Simulation summary

BaAg8 (Imm2)
functional: DFT-PBEsol
crystallographic density Dx: 8.47 g cm⁻³
decomposition energy (negative if stable): 72 meV/atom
Fermi-level density of states: 0.32 per eV per atom

AlSbTeS2 (Cmc21)
functional: optB88-vdW
magnetization M: 0.0 μB/atom

zinc-blende SnSi, temperature: 300
functional: r2SCAN+rVV10
lattice thermal conductivity κL in the c direction at 300 K from the phonon BTE with the r2SCAN functional: 79.50 W/(m·K)
gain in phonon thermal conductivity at 300 K on removing isotope scattering (r2SCAN with a dispersion correction): 26.8 %

CuInSeS (Pmm2)
functional: DFT-HSE06
calculated band gap: 0.9 eV
lab value: CuInSeS (alloy, I-42d): band gap 1.2 eV

Cs2CuNbTe4 (C2)
functional: DFT-HSE06
calculated min. direct gap: 1.89 eV
calculated band-gap energy (incl. SOC): 1.54 eV

NbVTe2Cl6O2F8 (Pm)
functional: r2SCAN+rVV10
V/N: 18 Å3/atom

Cu7Be6 (321) (P4/m)
functional: DFT-r2SCAN
workfunction: 5.1 eV

MgTi2N3 (130) (Immm)
functional: DFT-r2SCAN
workfunction: 2.9 eV

Ca2HgSn (Fm-3m)
functional: DFT-r2SCAN
V/N: 28 Å3/atom

Cu2NiSnO4 (P2/m)
functional: r2SCAN+U
crystallographic density Dx: 6.29 g cm⁻³
decomposition energy (negative if stable): 20 meV/atom

Co13Ga3 (Amm2)
functional: DFT-r2SCAN
maximum local magnetic moment: 1.89 μ_B
μ0M: 1.38 T
absolute DOS spin polarization at EF: 35 %
energetic preference for ferromagnetism over the lowest-lying alternative ordering: 71 meV per magnetic atom

SrRu2Rh2B4 (P-4), (100) surface
functional: DFT-r2SCAN
specific surface energy: 1.9 J m-2